VRu3 (I4/mmm); optPBE-vdW; calculated band gap 0.00 eV
Sn$_{4}$S$_{4}$SeTe$_{3}$ (P3m1), +2% biaxial strain in the (0001) plane; r²SCAN-L; calculated band gap 0.00 eV
copper germanium selenide (Cc), +0.5% uniaxial strain along [100]; HSE; calculated band gap 0.42 eV; vs measured: unstrained Cu2GeSe3 (Cc): band gap 0.81 eV (300 K, optical absorption edge)
Ca2RuCoSn4 (Amm2), +0.5% biaxial strain in the (001) plane; HSE; calculated band gap 0.00 eV
B2 RuAl (Pm-3m); HISS+SOC; density of states within about 0.2 eV of the Fermi level 0.565 states/eV per atom; mean Fermi velocity 6.897 10⁵ m/s
MnCoO$_{4}$ (P2$_{1}$); LDA (remark: doubtful); calculated band gap 0.00 eV
rock-salt tin monosulfide, at 4.5 GPa; LC-ωPBE; volume 22.2 Å³/atom; vs measured: SnS (Fm-3m) at ambient pressure: volume 24.39 Å³/atom (diffraction)
Nb$_{3}$VO$_{10}$ (Pm); r²SCAN; mean electron effective mass 2.27 m_e
Zr3Ir2Cu (Cmmm), -4.5% uniaxial strain along [001]; GGA-PBEsol; volume 17.1 Å³/atom
Zr3Co2Cu (P4/mmm), +0.5% biaxial strain in the (001) plane; GGA-PBEsol; volume 15.9 Å³/atom
LuAlB2O6 (R-3), +2.4% biaxial strain in the (0001) plane; HSE; volume 9.8 Å³/atom
Co4N (Pm-3m), +1.5% biaxial strain in the (001) plane; AM05; net magnetic moment 1.24 μB/atom
Ba2HgS3 (Pnma); evGW0@r²SCAN; calculated band gap 2.62 eV
CuZnO$_{2}$ (I4$_{1}$/amd); SevenNet-l3i5 (machine-learned potential); formation energy -0.84 eV/atom
rhombohedral lanthanum aluminate, +3% shear strain between [0001] and [11-20]; vdW-DF2; mean electron effective mass 0.75 m_e
Cd5S2Se3 (I4/mmm), -3.6% uniaxial strain along [001]; WC; density of states within about 0.2 eV of the Fermi level 0.262 states/eV per atom; energy relative to the unstrained cell 12.38 meV/atom; uniaxial stress, positive in tension -5.456 GPa
InAlS$_{2}$ (Ima2); rev-vdW-DF2; formation energy -0.92 eV/atom
AgSe$_{2}$O$_{5}$ (C2/c), -3% biaxial strain in the (001) plane; rev-vdW-DF2; energy relative to the unstrained cell 6.123 meV/atom; mean in-plane stress, positive in tension -2.060 GPa
Sc$_{3}$YN$_{2}$ (P6$_{3}$/mmc); r²SCAN+rVV10; density of states within about 0.4 eV of the Fermi level 0.723 states/eV per atom
Ta$_{2}$Sn$_{2}$S$_{7}$Se (P3m1), +3% shear strain between [11-20] and [1-100]; r²SCAN; density of states within about 0.4 eV of the Fermi level 0.301 states/eV per atom
europium polonide (Fm$\bar{3}$m); GGA-PBEsol; volume 35.0 Å³/atom; vs measured: volume 37.93 Å³/atom (diffraction)
C$_{6}$H$_{5}$NO$_{3}$ (P2$_{1}$/m), at 4 GPa; HSE06+D3; lattice constant a 6.517 Å; lattice constant b 5.509 Å; lattice constant c 7.559 Å; density 1.851 g/cm³; mean distance to the nearest neighbour 1.142 Å; shortest distance from C to its first shell of neighbours 1.075 Å
In$_{2}$Ga$_{4}$AsPSb$_{4}$ (Cm); PET-OMAD-S (machine-learned potential); shear modulus (Hill average) 22.80 GPa; Young's modulus (Hill average) 59.21 GPa; Poisson's ratio (Hill average) 0.298; Vickers hardness (empirical estimate) 3.443 GPa; longitudinal speed of sound in a polycrystal 3.818 km/s; transverse speed of sound in a polycrystal 2.047 km/s
HfPo (F$\bar{4}$3m); WC; calculated band gap 0.00 eV
Hf$_{3}$Ta$_{2}$VN$_{6}$ (P3m1); GGA-PBEsol (remark: doubtful); volume 10.5 Å³/atom
tetragonal tungsten bronze K$_{2}$LaNb$_{5}$O$_{15}$ (P4/mbm), -3.6% biaxial strain in the (001) plane, other dimensions held; r²SCAN; mean electron effective mass 0.74 m_e
Cu$_{2}$SnBi (P$\bar{3}$m1), P-3m1 order with 25% unlike pairs; r²SCAN; volume 20.0 Å³/atom
PdZn7 (Fm-3m); SevenNet-0 (machine-learned potential); volume 14.6 Å³/atom
Nb$_{2}$CoAl$_{4}$ (Cm); LDA (remark: doubtful: it includes the strain energy of another functional's geometry); formation energy -0.23 eV/atom
wurtzite ZnS (P63mc), +3.6% shear strain between [1-100] and [11-20]; TASK; hole mass (harmonic mean over directions) 0.579 m_e; vs measured: unstrained ZnS (P63mc): hole mass 1.4 m_e (along c, top)
Nb$_{2}$MoO$_{6}$ (P$\bar{3}$1c); r²SCAN; volume 11.3 Å³/atom
Hf3ZrO8 (I-42m), +2% biaxial strain in the (001) plane; r²SCAN; mean electron effective mass 0.85 m_e